{"formula": "HfVI6", "sg": "No. 162", "xc": "r2SCAN+rVV10", "magnetization M [μB/atom]": 0.00}
{"formula": "RbXeF5", "sg": "No. 8", "xc": "DFT-r2SCAN", "ρ_calc [g/cm³]": 3.98, "E_compound − E_competing phases [meV per atom]": 6, "energy of cohesion [eV/atom]": 2.15}
{"formula": "ZrTiF6", "sg": "Fm-3m", "xc": "r2SCAN+rVV10", "ρ_calc [g/cm³]": 3.06, "E_compound − E_competing phases [meV per atom]": 67, "energy of cohesion [eV/atom]": 5.74}
{"formula": "La3Te2I5", "sg": "No. 11", "xc": "DFT-r2SCAN", "magnetization M [μB/atom]": 0.00}
{"formula": "LiPbF3", "sg": "Pm-3m", "xc": "DFT-r2SCAN", "ρ_calc [g/cm³]": 7.79, "E_compound − E_competing phases [meV per atom]": 25, "energy of cohesion [eV/atom]": 4.18}
{"formula": "BaYMn2O6", "sg": "No. 225", "xc": "DFT-r2SCAN", "E_f [eV/atom]": -2.66}
{"formula": "eriochalcite (CuCl2·2H2O)", "xc": "r2SCAN+rVV10", "highest magnetic moment on any atom [μ_B]": 0.68, "Js [T]": 0.00, "energy by which FM order is favored over the best competing order [meV per magnetic atom]": -1}
{"formula": "w-BN", "sg": "P63mc", "experimental value": "BN (F-43m): volume = 5.91 Å³/atom (diffraction)", "xc": "r2SCAN+rVV10", "cell volume per atom [Å^3/atom]": 5.9}
{"formula": "Nb2SCl3", "sg": "No. 12", "xc": "DFT-r2SCAN", "highest magnetic moment on any atom [μ_B]": 0.62, "Js [T]": 0.00, "energy by which FM order is favored over the best competing order [meV per magnetic atom]": -61.5}
{"formula": "LaGdO3", "sg": "No. 156", "xc": "DFT-r2SCAN", "magnetization M [μB/atom]": 0.00}
{"formula": "Cs6Fe4O9", "sg": "P1", "xc": "r2SCAN+rVV10", "E_f [eV/atom]": -1.74}
{"formula": "(C3H3N3)2(I2)", "sg": "P-1", "xc": "r2SCAN+D4", "E_compound − E_competing phases [meV per atom]": 418}
{"formula": "FeCoP2", "sg": "No. 26", "xc": "DFT-r2SCAN", "cell volume per atom [Å^3/atom]": 11.2}
{"formula": "CsAg2GaF6", "sg": "No. 146", "xc": "r2SCAN+rVV10", "cell volume per atom [Å^3/atom]": 15.6}
{"formula": "Rb4BaU3O12", "sg": "No. 166", "xc": "r2SCAN+rVV10", "ρ_calc [g/cm³]": 6.61, "E_compound − E_competing phases [meV per atom]": 22, "energy of cohesion [eV/atom]": 5.92}
{"formula": "BaCo2O4", "sg": "No. 82", "xc": "r2SCAN+U", "cell volume per atom [Å^3/atom]": 16.2}
{"formula": "CaPt", "sg": "No. 63", "xc": "DFT-r2SCAN", "cell volume per atom [Å^3/atom]": 22.8}
{"formula": "CoNiGa2", "sg": "No. 225", "xc": "DFT-r2SCAN", "cell volume per atom [Å^3/atom]": 11.9}
{"formula": "Sr4Lu6O13", "sg": "No. 11", "xc": "an estimate of Eu²⁺'s light (r2SCAN+U ΔSCF and a learned potential's force constants)", "estimated Stokes shift of the Eu²⁺ emission [eV]": 0.76, "estimated spectral width of the luminescence band of divalent europium at 300 K [meV]": 361}
{"formula": "LiSrScF6", "sg": "No. 5", "xc": "DD-r2SCANH with spin-orbit coupling", "excess of the smallest direct bandgap over the fundamental bandgap at the DD-r2SCANH level [eV]": 0.00}
{"formula": "Co5H", "sg": "No. 87", "xc": "DFT-PBE", "magnetization M [μB/atom]": 1.29}
{"formula": "Li2NiAl2O5", "sg": "No. 8", "xc": "DFT-r2SCAN", "E_f [eV/atom]": -2.55}
{"formula": "TaNiIr2", "sg": "No. 63", "xc": "DFT-r2SCAN", "cell volume per atom [Å^3/atom]": 14.0}
{"formula": "SrMg2Br6", "sg": "No. 162", "xc": "r2SCAN+rVV10", "cell volume per atom [Å^3/atom]": 29.6}